Calculations on LaBiOS2 (P4/nmm) with r²SCAN+D4 yield an average volume per atom of 22.8 Å^3/atom.
Calculations on Li2Pd3Cu3 (Pmmm) with r²SCAN yield an average volume per atom of 12.7 Å^3/atom.
As measured, CaAl2Ge2 (P-3m1) has a volume of 21.68 Å³/atom (293 K, diffraction). Calculations on CaAl₂Ge₂ (No. 139) with r²SCAN yield an average volume per atom of 20.9 Å^3/atom.
With r²SCAN, we obtain for Tc₅Co₂ (No. 166) an average volume per atom of 13.6 Å^3/atom.